First-principles data

antipovite (Cu5O2(PO4)2)
functional: r²SCAN+U
cell volume per atom: 11.4 Å3/atom
experimental value: volume 11.35 Å³/atom (diffraction)

layered LiNbO2
functional: r²SCAN
optical dielectric constant: 8.26
minimum optical phonon frequency at q = 0: 71 1/cm
highest phonon frequency at Γ with the non-analytical term correction: 733 1/cm